Simulation summary

trigonal ordered W0.5Mo0.5SSe (P3m1), +4.5% biaxial strain in the (0001) plane, other dimensions held
functional: optB88-vdW
calculated bandgap: 0.28 eV
experiment: W0.5Mo0.5SSe (alloy, P63/mmc): optical gap = 1.74 eV (nanostructure, UV-Vis absorbance)

tetragonal NaSbO3 (sodium metaantimonate) (P4/mbm)
functional: DFT-LDA
calculated bandgap: 0.82 eV
experiment: NaSbO3 (ilmenite, R-3): band gap = 3.6 eV

orthorhombic PtNi2GaAl2 (Cmmm)
functional: WC
calculated bandgap: 0.00 eV

tetragonal ordered Na2S0.5Se0.5 (P4/mmm), -1% biaxial strain in the (001) plane
functional: GW (G₀W₀@PBE)
calculated bandgap: 3.94 eV

cubic RbBr (rubidium bromide) (Pm-3m), +2.25% shear strain between [001] and [110]
functional: DFT-LDA
calculated bandgap: 4.12 eV
experiment: unstrained RbBr (rocksalt, Fm-3m): band gap = 7.4 eV

monoclinic ordered Zr0.4Ti0.6N (C2/m), +3% uniaxial strain along [001]
functional: GGA-PBEsol
calculated bandgap: 0.00 eV

KNbO3 (Pm-3m)
functional: GW (G₀W₀@PBE)
calculated bandgap: 2.49 eV

tetragonal Hf5SiN8 (I-4)
functional: HSE06@PBE
calculated bandgap: 2.71 eV

LuSbBi (C2)
functional: vdW-DF-cx
calculated bandgap: 0.00 eV

monoclinic ordered Hf0.25Zr0.75O2 (Pm)
functional: HSE06 hybrid DFT
calculated bandgap: 6.01 eV

Cu2ZnSnS4 (I-42m), -1.6% uniaxial strain along [001]
functional: LAK
calculated bandgap: 0.63 eV

rhombohedral lanthanum iron oxide (R-3c), at 6 GPa
functional: HSE06 hybrid DFT
remark: doubtful: the step to a band edge, which was taken from another method's bands, may not hold here
calculated bandgap: 3.41 eV

hexagonal LaRu3Pb2 (P6/mmm), at 6 GPa
functional: GGA-PBEsol
calculated bandgap: 0.00 eV

tetragonal KLaSn2O6 (P4/mmm), at 5 GPa
functional: PBE0@PBE
calculated bandgap: 4.25 eV

half-Heusler ZrPtSn
functional: GW (G₀W₀@PBE)
calculated bandgap: 1.27 eV

rutile hafnium(IV) oxide
functional: B3LYP
calculated bandgap: 5.95 eV
experiment: HfO2 (monoclinic, P21/c): band gap = 5.7 eV

rhombohedral Hg2Cd5S6Te (R3m)
functional: PBE+D3
calculated bandgap: 0.00 eV

ZrGeSi2O8 (C2/m), at 8 GPa
functional: GW (G₀W₀@PBE)
calculated bandgap: 5.11 eV

hexagonal LiFeN (P63mc), -1.5% uniaxial strain along [0001]
functional: HSE06 hybrid DFT
calculated bandgap: 0.90 eV

tetragonal TlAlH4 (I4/mcm)
functional: HSE06 hybrid DFT
calculated bandgap: 0.62 eV

zinc-blende AlP (F-43m), -1.6% biaxial strain in the (001) plane
functional: GW (G₀W₀@PBE)
calculated bandgap: 2.21 eV
experiment: unstrained AlP (F-43m): band gap = 2.43 eV

orthorhombic ordered Sn0.5Ge0.5Te (Pmc21)
functional: DFT-LDA
calculated bandgap: 0.00 eV

orthorhombic AuCuAl4 (Cccm), +2.4% uniaxial strain along [100], other dimensions held
functional: GGA-PBE
calculated bandgap: 0.00 eV

InGaAlN3 (P3m1)
functional: PBE0
calculated bandgap: 2.62 eV

monoclinic ordered Ge0.375Si0.625 (Cm), -1.5% uniaxial strain along [100]
functional: PBE0@PBE
calculated bandgap: 1.52 eV

Mo2VReS8 (P-6m2)
functional: PBE+D3(BJ)
calculated bandgap: 0.00 eV

rhombohedral GeC (germanium carbide) (R-3m)
functional: PBE0@PBE
calculated bandgap: 1.68 eV

orthorhombic ordered In0.5Ga0.5S0.5Te0.5 (Pmn21), +3% uniaxial strain along [100], other dimensions held
functional: HSE06@PBE
remark: doubtful
calculated bandgap: 1.35 eV

tetragonal GeZrO3 (I4/m), at 1 GPa
functional: HSE06@PBE
calculated bandgap: 2.87 eV

tetragonal SnO2 (tin(IV) oxide) (I4/m), -1.6% uniaxial strain along [001]
functional: vdW-DF-cx
calculated bandgap: 1.62 eV
experiment: unstrained SnO2 (tetragonal): band gap = 3.6 eV (bulk value)

orthorhombic GeSi2O6 (C222)
functional: HSE06 hybrid DFT
calculated bandgap: 6.35 eV

PbSn4Se5 (I4/mmm)
functional: SCAN
calculated bandgap: 0.00 eV